DFT results

L12 Pd3Fe (space group Pm-3m)
functional: EAM (force field)
wavenumber of the lowest-lying optical phonon at the Brillouin zone centre (negative if imaginary): 134.7 1/cm

β-FeB (space group Pnma), +2% biaxial strain in the (001) plane
functional: revPBE
N(E) within ~0.2 eV of EF: 0.796 states/eV per atom
electron spin polarization in an energy window around EF: -58.17 %
maximum atom-resolved spin moment: 1.305 μB
observed: unstrained FeB (Pnma): ordered moment = 1.1 μB (for Fe, 4 K, magnetisation)

BaCaZr2O6 (space group #63)
functional: MS2
remark: doubtful: it includes the strain energy of another functional's geometry
ΔEf: -3.46 eV/atom

Sr3ZrHfTiO9 (space group #38), biaxial ε∥ = +1.5%, (100) plane
functional: PET-OMAD-S (machine-learned potential)
energy difference ΔE with respect to the unstrained lattice: 5.767 meV/atom
average of the two in-plane principal stresses (tension taken as positive): 4.538 GPa

α-quartz SiO2, under 5 GPa
functional: HSE06@PBE
calculated minimum direct band gap: 8.121 eV
observed: SiO2 (P42/mnm) at ambient pressure: optical gap = 8.75 eV (single crystal, 290 K, optical absorption threshold)

Cu2ClBr (space group #156), biaxial ε∥ = +0.8%, (0001) plane
functional: DFT-PBE
strain along the (0001) plane normal: -0.726 %

W3MoS8, sheet, +1% uniaxial strain in its plane, at right angles to a shortest lattice vector
functional: DFT-PBE
ionization potential: 5.65 eV

TaVH (space group #8)
functional: DFT-PBE
N(E) within ~0.2 eV of EF: 0.623 states/eV per atom
Fermi velocity averaged over the Fermi surface: 4.444 10⁵ m/s